1. LaRhGa (space group Amm2): r²SCAN-L mean density of states in a window of roughly ±0.4 eV centred on E_F 0.698 states/eV per atom
2. B2 LuZn (space group Pm-3m): DFT-PBEsol mean density of states in a window of roughly ±0.4 eV centred on E_F 0.757 states/eV per atom, Γ-point frequency of the computational cell's topmost phonon branch 142.7 1/cm
3. Ti8PbGe3 (space group Imm2), P = 2.5 GPa: DFT-r2SCAN mean density of states in a window of roughly ±0.4 eV centred on E_F 0.717 states/eV per atom
4. La2CuAuZn4Ge2 (space group Amm2): WC mean density of states in a window of roughly ±0.4 eV centred on E_F 0.400 states/eV per atom
5. Zr4CoNi (space group I422): DFT-r2SCAN mean density of states in a window of roughly ±0.4 eV centred on E_F 1.126 states/eV per atom
6. MoNb2N3 (space group P63/mmc): DFT-r2SCAN mean density of states in a window of roughly ±0.4 eV centred on E_F 0.363 states/eV per atom
7. Hf2Pd3Ag (space group P4mm): DFT-r2SCAN mean density of states in a window of roughly ±0.4 eV centred on E_F 0.379 states/eV per atom
8. YSc2C2 (space group P-3m1): HISS mean density of states in a window of roughly ±0.4 eV centred on E_F 0.253 states/eV per atom, mixing energy relative to Y3C2 and Sc3C2 in the P-3m1 structure 39.93 meV/atom
9. Ti2GeSi (space group Amm2): DFT-PBEsol mean density of states in a window of roughly ±0.4 eV centred on E_F 0.685 states/eV per atom, Hill-averaged shear modulus G_H 46.65 GPa, modulus of elasticity (Hill average) 123.5 GPa, Γ-point frequency of the computational cell's topmost phonon branch 409.1 1/cm, ν (Hill average) 0.324, polycrystalline P-wave velocity 6.097 km s⁻¹
10. Ti3Zn2Cd (space group Cmmm): optPBE-vdW mean density of states in a window of roughly ±0.4 eV centred on E_F 0.984 states/eV per atom, spin polarization P close to the Fermi level -11.51 %, largest atomic spin magnetic moment 0.529 Bohr magnetons
11. TiTe2 (space group Pbcn): DFT-r2SCAN mean density of states in a window of roughly ±0.4 eV centred on E_F 0.572 states/eV per atom, Γ-point frequency of the computational cell's topmost phonon branch 276.7 1/cm
12. In4NSb2As (space group Pmm2): DFT-r2SCAN mean density of states in a window of roughly ±0.4 eV centred on E_F 0.155 states/eV per atom, Γ-point frequency of the computational cell's topmost phonon branch 460.8 1/cm, mixing energy relative to In4NAs3 and In4NSb3 in the Pmm2 structure 35.84 meV/atom
13. Mn2Fe4AlIn5 (space group I4/mmm): DFT-PBEsol mean density of states in a window of roughly ±0.4 eV centred on E_F 0.962 states/eV per atom, spin polarization P close to the Fermi level -54.90 %, Γ-point frequency of the computational cell's topmost phonon branch 284.5 1/cm, largest atomic spin magnetic moment 3.247 Bohr magnetons
14. Nb2TiSnS8 (space group P-1): mTASK mean density of states in a window of roughly ±0.4 eV centred on E_F 0.386 states/eV per atom
15. Ta10VMo (space group I4/mmm): rev-vdW-DF2 mean density of states in a window of roughly ±0.4 eV centred on E_F 1.288 states/eV per atom
16. WS2 (space group R-3m): rVV10 mean density of states in a window of roughly ±0.4 eV centred on E_F 0.444 states/eV per atom, Γ-point frequency of the computational cell's topmost phonon branch 362.4 1/cm
17. Hf2Zr4Ni3Ru3 (space group I4/mmm): WC mean density of states in a window of roughly ±0.4 eV centred on E_F 0.835 states/eV per atom
18. CdB2 (space group P6/mmm): DFT-PBEsol mean density of states in a window of roughly ±0.4 eV centred on E_F 0.229 states/eV per atom
19. Ga6N2P3As (space group P3m1): DFT-HSE06 mean density of states in a window of roughly ±0.4 eV centred on E_F 0.034 states/eV per atom
20. La2Rh (space group Pnnm): BLYP mean density of states in a window of roughly ±0.4 eV centred on E_F 1.116 states/eV per atom
21. Ti2Nb2SeS (space group Imma): HSE06+D3(BJ) mean density of states in a window of roughly ±0.4 eV centred on E_F 0.431 states/eV per atom, Γ-point frequency of the computational cell's topmost phonon branch 357.4 1/cm
22. NbCoNiSi2 (space group F222): DFT-PBEsol mean density of states in a window of roughly ±0.4 eV centred on E_F 0.635 states/eV per atom, spin polarization P close to the Fermi level 2.38 %, Γ-point frequency of the computational cell's topmost phonon branch 550.5 1/cm, largest atomic spin magnetic moment 0.188 Bohr magnetons, mixing energy relative to NbNi2Si2 and NbCo2Si2 in the I4/mmm structure 13.01 meV/atom
23. In4Al2NSb5 (space group Pm): mBEEF mean density of states in a window of roughly ±0.4 eV centred on E_F 0.146 states/eV per atom
24. V4WRu (space group P4/mmm): DFT-r2SCAN mean density of states in a window of roughly ±0.4 eV centred on E_F 0.684 states/eV per atom, Γ-point frequency of the computational cell's topmost phonon branch 343.9 1/cm
25. Ag4Al3 (space group Immm): HISS mean density of states in a window of roughly ±0.4 eV centred on E_F 0.215 states/eV per atom
26. Cs4Mg2Pb2As3P (space group Fmm2): OFR2 mean density of states in a window of roughly ±0.4 eV centred on E_F 0.204 states/eV per atom
27. Sc2SiGe (space group Pm): DFT-r2SCAN mean density of states in a window of roughly ±0.4 eV centred on E_F 0.479 states/eV per atom, Γ-point frequency of the computational cell's topmost phonon branch 352.2 1/cm, mixing energy relative to ScSi and ScGe in the Cmcm structure 8.205 meV/atom
28. η-Mn3N2 (space group I4/mmm), (001) biaxial strain, ε = +1.5%: r²SCAN+rVV10 mean density of states in a window of roughly ±0.4 eV centred on E_F 0.292 states/eV per atom, largest atomic spin magnetic moment 3.567 Bohr magnetons, E_strain 4.465 meV/atom, mean in-plane stress σ_∥ (positive = tensile) 4.583 GPa; vs observed: unstrained Mn3N2 (I4/mmm): ordered moment = 3.4 μB (for Mn, 11 K, neutron powder diffraction)
29. TaVSi2Sb2 (space group P4mm): WC mean density of states in a window of roughly ±0.4 eV centred on E_F 0.306 states/eV per atom
30. Ge9C5 (space group R3m): DFT (LDA) mean density of states in a window of roughly ±0.4 eV centred on E_F 0.185 states/eV per atom
31. CoGe2 (space group Cmce), (001) biaxial strain, ε = -0.75%: OFR2 mean density of states in a window of roughly ±0.4 eV centred on E_F 0.421 states/eV per atom
32. Ta2NbC2N (space group Cm): OFR2 mean density of states in a window of roughly ±0.4 eV centred on E_F 0.615 states/eV per atom